Simulation summary

compound & space group & case & theory & volume [A^3/atom] & lab value \\
\hline
Ca$_4$NPTe & Cmcm & - & DFT-r2SCAN & 24.1 & - \\
Al$_4$CoNi & P2/m & - & DFT-PBEsol & 12.8 & - \\
Hg$_3$MgSSe$_2$Te & Cm & -2.4% biaxial strain in the (100) plane & DFT-r2SCAN & 28.4 & - \\
CsCo2P2 & I4/mmm & +1.6% uniaxial strain along [001] & DFT-HSE06 & 19.5 & - \\
MgZn3S4 & Amm2 & - & optB88-vdW & 21.7 & - \\
β-mercury sulfide & F$\bar{4}$3m & -0.5% uniaxial strain along [001] & HSEsol & 25.1 & unstrained HgS (F-43m): volume = 25.05 Å³/atom (diffraction) \\
Ti3Mg2 & R-3m & - & DFT-PBEsol & 18.3 & - \\
niobium (Nb) & Fddd & +0.75% biaxial strain in the (010) plane & EAM (force field) & 18.4 & unstrained Nb (Im-3m): volume = 18.07 Å³/atom (diffraction) \\
Bi$_2$GeRb$_4$Sb$_2$Sn$_3$ & Cm & - & DFT-r2SCAN & 38.9 & - \\
Mn$_2$PdV$_3$ & P4/mmm & - & DFT-r2SCAN & 12.5 & - \\
V2AlC & R-3m & - & r²SCAN+SOC & 12.1 & - \\
AuC$_6$Cu$_2$Na$_3$ & C2/m & - & DFT-PBEsol & 17.2 & - \\